Simulation summary

Within rSCAN, SnO (Pmn2_1) (+1% uniaxial strain along [001]) is found to have a calculated direct band gap of 2.176 eV. Experimentally, unstrained SnO (P4/nmm) has a smallest direct gap of 2.5 eV.

W2Mo2SSe7 (Pm) (+3% biaxial strain in the (001) plane) was studied in LDA, where its calculated direct band gap equals 1.036 eV.

Within GW (G0W0@PBE), Zn2SSe (P-4m2) is found to have a calculated direct band gap of 2.650 eV.

Within HSE06@PBE, HfZrSi2O8 (I-4m2) (-0.8% uniaxial strain along [100]) is found to have a calculated direct band gap of 7.451 eV.

Within HSE06, AlB5N4P2 (P3m1) is found to have a calculated direct band gap of 1.528 eV.

A sheet of MgZnPI was studied in HSE06@PBE, where its calculated direct band gap equals 1.980 eV.

Within r2SCAN, Sc2O2Se (I4/mmm) is found to have a calculated direct band gap of 2.493 eV.

Within r2SCAN, InGaN2 (Pmn21) is found to have a calculated direct band gap of 0.651 eV. As measured, In0.5Ga0.5N (alloy, wurtzite, P63mc) has a band gap of 1.75 eV (film, 295 K, optical absorption).

Within LAK, 3R-AgInO2 (+1% biaxial strain in the (0001) plane, other dimensions held) is found to have a calculated direct band gap of 1.786 eV. Measurements on unstrained AgInO2 (3-layer polytype, R-3m) find a smallest direct gap of 3.0 eV (powder, diffuse reflectance).

SnGe7SSe7 (Pm) was studied in optB88-vdW, where its calculated direct band gap equals 0.851 eV.

rhombohedral BaTiO3 was studied in RPBE, where its calculated direct band gap equals 2.712 eV. Experiment gives BaTiO3 (P4mm) a smallest direct gap of 3.05 eV (298 K, optical absorption).

Within RPBE, InGaAlSb3 (Cm) (started as Cm (form 2)) is found to have a calculated direct band gap of 0.434 eV.

A sheet of As4S3Se3 (+2% biaxial strain in its plane) was studied in HSE06@PBE, where its calculated direct band gap equals 1.560 eV.

Within HSE06@PBE, GaAlO3 (P21) (+1.5% uniaxial strain along [100], other dimensions held) is found to have a calculated direct band gap of 5.095 eV. Experimentally, GaAlO3 (alloy, R-3c) has a band gap of 6.45 eV (film, XPS energy-loss onset).

CdZnS2 (P-4m2) (-1% biaxial strain in the (110) plane) was studied in PBE+D3, where its calculated direct band gap equals 1.462 eV.

In4Ga2P5As (Pm) (+1% biaxial strain in the (100) plane) was studied in HSE06@PBE, where its calculated direct band gap equals 0.972 eV.

MgZnO2 (R3m) (+0.8% biaxial strain in the (0001) plane) was studied in PBE+D3, where its calculated direct band gap equals 1.539 eV. Measurements on MgZnO2 (alloy, P63mc) find a band gap of 4.5 eV (film).

Within optB88-vdW, NaLiClBr (R3m) is found to have a calculated direct band gap of 4.489 eV.

KNbS3 (R3m) was studied in PBE0, where its calculated direct band gap equals 2.824 eV.

Within HSE06, Pb2ZrHfO6 (P4mm) is found to have a calculated direct band gap of 3.728 eV.

Pb3SSeTe (P3m1) was studied in HSE06, where its calculated direct band gap equals 0.876 eV.

Within HSE06@PBE, CsBiZr2O6 (P4/mmm) is found to have a calculated direct band gap of 4.119 eV.

CsSnCl2Br perovskite (P4/mmm) was studied in SCAN, where its calculated direct band gap equals 0.694 eV. Experimentally, CsSnCl2Br (alloy, Pm-3m) has a band gap of 2.42 eV (diffuse reflectance).

Within PBE, chalcopyrite AgAlSe2 (at 1.5 GPa) is found to have a calculated direct band gap of 1.233 eV. As measured, AgAlSe2 (chalcopyrite, I-42d) at ambient pressure has a band gap of 2.55 eV.